monoclinic Sb₂F₅ (C2, monoclinic) / r2SCAN+rVV10 / V/N: 16.2 A^3/atom
orthorhombic manganese cobalt antimonide (Mn₃CoSb₅) (C222₁, orthorhombic) / r2SCAN+rVV10 / V/N: 20.8 A^3/atom
hexagonal Ag₃SbO₃ (P6̄2m, hexagonal) / r2SCAN+rVV10 / V/N: 15.1 A^3/atom
monoclinic V₂OCl₄ (C2/m, monoclinic) / r2SCAN+U+rVV10 / V/N: 20.1 A^3/atom
InMo3N5 (P3m1) / DFT-r2SCAN / V/N: 11.0 A^3/atom
monoclinic bismuth ruthenium oxide (BiRu₂O₅) (P2/m, monoclinic) / r2SCAN+rVV10 / V/N: 12.0 A^3/atom
SiO2 (R-3m), no spin / r2SCAN+rVV10 / V/N: 14.4 A^3/atom [expt.: SiO2 (P3121): volume 12.58 Å³/atom (diffraction)]
trigonal barium platinum oxide (BaPt₂O₅) (P3̄m1, trigonal) / DFT-r2SCAN / V/N: 14.2 A^3/atom
Mg3InN3 (P42/nmc) / DFT-r2SCAN / V/N: 13.3 A^3/atom
orthorhombic cesium cobalt oxide (Cs₂CoO₃) (Cmcm, orthorhombic) / DFT-r2SCAN / V/N: 22.3 A^3/atom
monoclinic copper iron scandium oxide (CuFeScO₄) (P2/m, monoclinic) / r2SCAN+U / V/N: 11.3 A^3/atom
RuRhInSb4 (Pm) / r2SCAN+rVV10 / V/N: 22.6 A^3/atom
InReO4 (I41md) / DFT-r2SCAN / V/N: 11.9 A^3/atom
tetragonal tungsten silicide (W₂Si₅) (I4/mmm, tetragonal), nonmagnetic calculation / DFT-r2SCAN / V/N: 14.0 A^3/atom
triclinic hafnium titanium oxide (Hf₂TiO₅) (P1, triclinic) / r2SCAN+U / V/N: 12.3 A^3/atom
Co2PtSn (I-4m2) / DFT-r2SCAN / V/N: 14.5 A^3/atom